Computed values

DFT (PBEsol) run on TaRuO4 in P21/c, +2.4% uniaxial strain along [001] (remark: doubtful) finished: DOS within ~0.4 eV of E_F = 0.540 states/eV per atom, spin polarization ratio near the Fermi energy = -26.17 %
DFT (PBEsol) run on YInN2 in #164, at p = 4 GPa finished: calculated minimum direct band gap = 0.960 eV
DFT (PBEsol) run on Sn4S5Se3, sheet, in-plane ε_xx = ε_yy = +1.2% (remark: doubtful) finished: ionization potential = 6.2 eV
DFT (r2SCAN) run on ZrOSe in P4/nmm finished: C33 = 183.5 GPa, C44 = 93.64 GPa, ν (Hill average) = 0.274, longitudinal sound velocity v_l (polycrystalline) = 6.132 km s⁻¹, v_t (polycrystal) = 3.422 km s⁻¹, Debye temperature from elastic wave velocities = 459.8 K
PBE+D3(BJ) run on SnGeBi4Te8, sheet (remark: doubtful) finished: ionization potential = 5.2 eV
vdW-DF-cx run on 2H-WSe2, uniaxial strain ε = -0.8% along [1-100] finished: V/N = 20 Å^3/atom; vs measured: unstrained WSe2 (P63/mmc): volume = 20.26 Å³/atom (diffraction)
SevenNet-l3i5 (machine-learned potential) run on orthorhombic MgSiN2 in #33, uniaxial strain ε = +3% along [100] finished: V/N = 11 Å^3/atom
DFT (PBE) run on CsCl-type SiRu in Pm-3m, on the lattice of AlRu (remark: without LO-TO splitting) finished: highest phonon wavenumber at q = 0 (without LO–TO splitting) = 160 cm^-1
DFT (PBEsol) run on CoPd3GeSi3 in Pm, -1% biaxial strain in the (001) plane finished: unit cell dimension a = 5.444 Å, b lattice parameter = 3.330 Å, c-axis length = 6.145 Å, mass per unit volume = 7.975 g/cm3, mean nearest-neighbour distance = 2.366 Å, shortest Ge–neighbor distance in the first coordination shell = 2.383 Å
SevenNet-l3i5 (machine-learned potential) run on Rh3Ge2Se2 in #166 finished: C44 = 27.03 GPa, ν (Hill average) = 0.326, longitudinal sound velocity v_l (polycrystalline) = 3.691 km s⁻¹, v_t (polycrystal) = 1.874 km s⁻¹, Debye temperature from elastic wave velocities = 243.2 K
rev-vdW-DF2 run on Sn2Cd2SeTe3 in #25 finished: V/N = 29 Å^3/atom
PBE+D3(BJ) run on VSn3S8 in P2/m, -1.6% uniaxial strain along [010] finished: longest center-to-vertex distance in the S coordination polyhedron = 2.604 Å, average strain perpendicular to the loading direction = 0.481 %
DFT (PBE) run on KScHf2O6 in #123 finished: unit cell dimension a = 4.056 Å, c-axis length = 8.182 Å, mass per unit volume = 6.624 g/cm3, mean nearest-neighbour distance = 2.184 Å
SevenNet-l3i5 (machine-learned potential) run on Sc2LuAlO6 in #187, at p = 16 GPa finished: V/N = 11 Å^3/atom
MACE-MPA-0 (machine-learned potential) run on La4YLuO9 in #8, +0.5% biaxial strain parallel to (100) finished: V/N = 16 Å^3/atom
DFT (PBEsol) run on BaAlBO3F2 in #190, uniaxial strain ε = -1.5% along [0001] finished: energy relative to the unstrained structure = 1.290 meV per atom, applied uniaxial stress (σ > 0 for tension) = -1.345 GPa
MACE-MPA-0 (machine-learned potential) run on CrTiHfN3 in #156 (remark: without LO-TO splitting) finished: highest phonon wavenumber at q = 0 (without LO–TO splitting) = 481 cm^-1
DFT (r2SCAN) run on ZnSiN2 in #166 finished: direction-averaged hole mass m_h (harmonic mean) = 0.667 mₑ
DFT (PBEsol) run on AgCuN in P-6m2 finished: V/N = 13 Å^3/atom
HSE06@PBE run on WSSe, sheet finished: ionization potential = 5.5 eV
LAK run on Sn3Pb2Si in #8 finished: DOS within ~0.2 eV of E_F = 0.145 states/eV per atom
MS2 run on Au2In in #194, at p = 10 GPa finished: DOS within ~0.2 eV of E_F = 0.199 states/eV per atom
HSE06@PBE run on SnSb2Te4, sheet, +2% biaxial strain in its plane (remark: doubtful: the k-points may have missed a band edge, or a crossing of bands) finished: ionization potential = 5.1 eV
DFT (PBE) run on HfSiO4 in #26 finished: calculated VBM–CBM gap = 4.8 eV; vs measured: HfSiO4 (amorphous): band gap = 6.0 eV